[mBEEF] lanthanum ditelluride in Pmmn, constrained to the LaSe2 lattice: DOS within ~0.4 eV of EF = 0.177 states/eV per atom
[PET-OMat-S (machine-learned potential)] Ba2Ru in P63mc (remark: doubtful: it relaxed to a cell whose proportions differ from the given one's by over 8%): formation energy = 0.56 eV atom⁻¹
[r2SCAN meta-GGA] CdGa4P4Se in R3m, uniaxial strain ε = -1% along [0001]: atomic volume = 21.5 Å³ per atom
[BEEF-vdW] PdSbSe in Pmn21: formation energy = -0.36 eV atom⁻¹
[r2SCAN meta-GGA] Sr4N2HI in R-3m, constrained to the Ba4N2HI lattice: computed lowest direct band-gap energy E_dir = 2.110 eV
[HISS] Ba2MgF6 in I4/mmm: computed lowest direct band-gap energy E_dir = 10.03 eV
[HSE06@PBE] Cs2HgSnTe4 in I-42m: computed lowest direct band-gap energy E_dir = 1.775 eV
[r2SCAN meta-GGA] Ga5P4Sb in Cm, constrained to the Ga5As4Sb lattice (remark: without LO-TO splitting): highest phonon wavenumber at q = 0 (without LO–TO splitting) = 336 cm^-1
[DFT-LDA] rock-salt ZnO in Fm-3m, -1.5% uniaxial strain along [001]: atomic volume = 9.3 Å³ per atom; vs experimental value: unstrained ZnO (P63mc): volume 11.90 Å³/atom (293 K, diffraction)
[BEEF-vdW] NiAuIn2 in P-3m1: computed E_gap = 0.00 eV
[HSE06 hybrid DFT] BeCd2O3 in Imm2: computed lowest direct band-gap energy E_dir = 1.919 eV
[PET-OMat-S (machine-learned potential)] Ti2NbSi2 in P4/mbm, under uniaxial strain of +3% in the [110] direction, other dimensions fixed: softest optical mode frequency at q = 0 (negative if unstable) = 128.3 cm^-1